[PBE] Al8AsP3Sb4 [R3m], +1% uniaxial strain along [11-20]: calculated minimum direct band gap = 0.341 eV
[PBE+D3] Mg5ZnS6 [P4/mmm]: volume per atom = 17.6 Å3/atom
[PBEsol] orthorhombic VW3 [Cmmm]: volume per atom = 15.0 Å3/atom
[PBEsol] cubic YAl3 [Fm-3m]: ρ = 3.609 g/cm^3, average nearest-neighbor distance ⟨dNN⟩ = 2.939 Å, lattice parameter a = 6.787 Å, average nearest-neighbor distance at the 8-coordinate Al site = 2.939 Å [experiment: YAl3 (hexagonal, high-temperature): density 3.6 g/cm³]
[PW91] Mn6SnGeC2 [P4/mmm] (remark: doubtful: the average over energy may be far from the value at the Fermi level itself, and can even change the other way): N(E) within ~0.2 eV of EF = 0.765 states/eV per atom, spin polarization P close to the Fermi level = -39.09 %
[SevenNet-l3i5 (machine-learned potential)] orthorhombic Ge2ZrNbO6 [Pmm2]: formation energy per atom = -2.00 eV atom⁻¹
[PBE] monoclinic LaTaO4 [P2/c] (remark: doubtful: the k-points may have missed a band edge, or a crossing of bands): electron effective mass = 1.83 m0
[r2SCAN+rVV10] cubic NdAlO3 (remark: not the ground state): N(E) within ~0.2 eV of EF = 1.419 states/eV per atom, spin polarization P close to the Fermi level = 100 %, maximum site-projected spin moment = 2.711 Bohr magnetons
[PBEsol] B2 MgAg [Pm-3m], (111) plane strained biaxially by -1.5% (remark: without LO-TO splitting): highest-frequency Γ mode without LO–TO splitting = 225 cm⁻¹
[PBE] CsCl-type CoSi [Pm-3m], (111) plane strained biaxially by +2.4% (remark: without LO-TO splitting): highest-frequency Γ mode without LO–TO splitting = 315 cm⁻¹ [experiment: unstrained CoSi (P213): highest zone-centre phonon 420 cm⁻¹ (single crystal, infrared reflectivity)]
[r2SCAN+rVV10] 1T-HfSe2 [P-3m1]: volume per atom = 25.2 Å3/atom
[PET-OMAD-S+D3(BJ) (machine-learned potential)] MgZn2S3 [P3m1], +3% biaxial strain in the (0001) plane: volume per atom = 20.4 Å3/atom
[PBEsol] B1 InN: Voigt–Reuss–Hill shear modulus = 104.7 GPa, modulus of elasticity (Hill average) = 263.0 GPa, elastic constant C11 = 286.4 GPa, elastic constant C12 = 125.9 GPa, elastic constant C44 = 125.1 GPa, Poisson's ratio (Hill) = 0.256
[PBE] cubic PbTiO3 [Pm-3m], started as Pmmm: calculated electronic band gap = 1.66 eV
[LDA] trigonal Cd2BeSe3 [P3m1] (remark: doubtful; without LO-TO splitting): highest-frequency Γ mode without LO–TO splitting = 533 cm⁻¹
[PBE+D3(BJ)] monoclinic Sn4S5Te3 [Cm], ε_biax = +3% in the (100) plane, all other strains zero: average nearest-neighbor distance ⟨dNN⟩ = 2.713 Å, shortest center-to-vertex distance in the S coordination polyhedron = 2.613 Å, largest S–ligand distance in the first coordination shell = 2.715 Å
[LDA] MoS2, atomically thin sheet, cell parameters taken from TaS2: calculated electronic band gap = 0.00 eV
[rev-vdW-DF2] trigonal WSn2ReS8 [P3m1] (remark: doubtful: it includes the strain energy of another functional's geometry): formation energy per atom = -0.38 eV atom⁻¹
[PBE] WMoO6, atomically thin sheet, +1.5% uniaxial strain along the shortest lattice vector, other dimensions fixed: average nearest-neighbor distance ⟨dNN⟩ = 1.789 Å, vertical height h between the lowest and highest atoms = 6.382 Å, shortest center-to-vertex distance in the O coordination polyhedron = 1.678 Å, largest O–ligand distance in the first coordination shell = 2.037 Å
[r²SCAN] rock salt CeS, cell parameters taken from LaS: mean Fermi speed = 3.938 10⁵ m/s, Voigt–Reuss–Hill shear modulus = 39.61 GPa, modulus of elasticity (Hill average) = 98.48 GPa, elastic constant C11 = 163.8 GPa, elastic constant C12 = 13.96 GPa, elastic constant C44 = 25.09 GPa
[PBEsol] monoclinic Co2Ag2In3Al3 [Pm], (001) plane strained biaxially by -3%: average in-plane normal stress (+ tensile, − compressive) = -4.410 GPa
[PBEsol] orthorhombic CrNbS4 [Cmmm], ε_biax = -2.25% in the (001) plane, all other strains zero: average nearest-neighbor distance ⟨dNN⟩ = 2.287 Å, shortest center-to-vertex distance in the Cr coordination polyhedron = 2.257 Å, largest Cr–ligand distance in the first coordination shell = 2.283 Å
[MACE-MPA-0 (machine-learned potential)] tetragonal TiWRuAl2 [I4mm], uniaxial [100] strain of +2%: volume per atom = 15.1 Å3/atom
[PBEsol] Ba2AlSbO6 [P4/mmm]: electron effective mass = 0.23 m0